crystal	symmetry	experiment	theory	remark	volume [Å3/atom]
NbMo2N3	#182	-	HSE06 hybrid DFT	-	10.0
Ag4Cu2Ni3	#8	-	PET-OMat-S (machine-learned potential)	-	14.0
TiRh3	Pm-3m	volume = 13.96 Å³/atom (diffraction)	CHGNet 0.3.0 (machine-learned potential)	-	14.4
RbNa2SbO4	#121	-	r2SCAN meta-GGA	-	17.0
ZrTaNb4W2S16	Amm2	-	GFN1-xTB (tight binding)	-	17.2
Y3Pt2AuZn3	#189	-	GGA-PBEsol	-	19.3
Y2Pt2In3	#12	-	r2SCAN meta-GGA	-	22.1
Ti2Pd3	Cmcm	volume = 15.33 Å³/atom (diffraction)	SevenNet-0 (machine-learned potential)	-	15.7
MgHgI2	#166	-	SevenNet-l3i5 (machine-learned potential)	doubtful: it relaxed to a cell whose proportions differ from the given one's by over 8%	48.3
Ba2MnSi3	Fmmm	-	r2SCAN+rVV10	-	26.3
MgZnO2	#115	-	rigid-ion Morse (force field)	-	11.9
PbSbO2I	#63	-	DFT-LDA	-	20.6